- (101)-oriented intermetallic FeBi2 surface (I4/mcm), 6.5 Å film: HSE12 (remark: doubtful: it includes the strain energy of another functional's geometry) surface energy 0.35 J/m²
- niobium nickel boride (NbNiB2) (Pnma), (001) face, 12.2 Å film: r2SCAN+rVV10 work function 4.80 eV
- intermetallic Ti6PdIn (Pm-3), substitutional Co impurity at the Pd site, 1 in 4: rVV10 density of states within about 0.4 eV of the Fermi level 1.405 states/eV per atom
- 15R-SiC, substitutional Pt impurity at the Si site (site 4 of 5), 1 in 35: DFT-r2SCAN lattice constant a 3.086 Å, lattice constant c 37.95 Å, mean distance from the doped site to its 4 nearest neighbours 2.064 Å, change in volume per atom 0.982 %
- lizardite (Mg3H4Si2O9) (P31m), nanosheet, 2 layers: r2SCAN+D3(BJ) cleavage energy 0.99 J/m²
- (100)-oriented PdSeI2 surface (P-1), 12.3 Å film: SCAN+rVV10 ionization potential 5.58 eV
- ScSiGeTaO8 (I-4m2): vdW-DF2 volume 11.6 Å³ per atom
- PtCu2Al2 (P3m1): DFT-PBEsol bulk modulus 140 GPa
- sodium oxide (Na2O) (P42/mnm): DFT-r2SCAN volume 16.3 Å³ per atom [observed: Na2O (Fm-3m): volume = 14.25 Å³/atom (diffraction)]
- BaSr3Zr2S4Te4 (Amm2): DFT-PBEsol (remark: doubtful: the cell and its end members may not have kept one structure) energy of mixing from Ba2ZrS2Te2 and Sr2ZrS2Te2 in the I4/mmm structure 2.214 meV/atom
- CdSn2O2Br2 (C2/m), nanosheet, 1 layer: r2SCAN+rVV10 mean distance to the nearest neighbour 2.340 Å, height between the outermost atoms 3.986 Å, lattice constant a 3.708 Å, lattice constant b 12.59 Å
- scheelite ScVO4, neutral O vacancy defect, 24-atom cell: PBEsol0 calculated gap between filled and empty levels 3.161 eV, net spin moment of the cell 2 μB, largest spin moment on one atom 0.975 μB
- hafnium zirconium boride (HfZrB4) (P6/mmm), substitutional Ti impurity at the Zr site, 1 in 4: r2SCAN+D3(BJ)-ATM density of states within about 0.4 eV of the Fermi level 0.098 states/eV per atom
- copper iron iodide (CuFeI4) (C2), substitutional Co impurity at the Fe site, 1 in 6: DFT-r2SCAN calculated widest gap near the Fermi level 0.608 eV, calculated gap between filled and empty levels 0.106 eV
- intermetallic TaWMo2 (P4/mmm), neutral W vacancy defect, 32-atom cell, from the pure elements: DFT-PBEsol formation energy 4.56 eV
- potassium tantalum oxide (KTaO3) (R-3), (11-20) face, 10.9 Å film: TM (remark: doubtful: it includes the strain energy of another functional's geometry) surface energy 0.65 J/m²
- lithium barium ruthenium oxide (LiBa2RuO6) (Fm-3m): MS0 density of states within about 0.4 eV of the Fermi level 0.389 states/eV per atom, spin polarisation near the Fermi level 71.09 %, largest spin moment on one atom 0.686 μB
- vanadium nickel phosphide (V4Ni2P3), (010) surface slab, about 10 Å thick ({10-10} on the underlying hexagonal axes): DFT-HSE06 density of states within about 0.2 eV of the Fermi level 0.460 states/eV per atom
- magnesium lanthanum tin germanide (Mg2LaSnGe), (100) surface slab, about 9 Å thick, with Al for the outermost Mg: DFT-PBEsol work function 3.33 eV
- rhodium nickel telluride (RhNi2Te6) (P-31m), (11-20) face, 10.1 Å film: DFT-PBEsol work function 4.72 eV
- lithium silver ruthenium oxide (LiAg3Ru2O6) (C2/m), (010) face, 4.4 Å film: DFT-HSE06 largest spin moment on one atom 0.442 μB
- intermetallic Ti13Ni2 (P-1): EAM (force field) shear modulus (Hill average) 30.76 GPa, Young's modulus (Hill average) 84.58 GPa, Poisson's ratio (Hill average) 0.375, longitudinal speed of sound in a polycrystal 5.626 km/s, transverse speed of sound in a polycrystal 2.518 km/s, elastic Debye temperature 329.7 K
- MoVS2Se2 (P-6m2), neutral Se-on-S antisite, 24-atom cell, from the pure elements: r2SCAN-L (remark: doubtful: it includes the strain energy of another functional's geometry) formation energy 0.33 eV
- BeCu2GeS4 (C2): PBEsol+U volume 16.8 Å³ per atom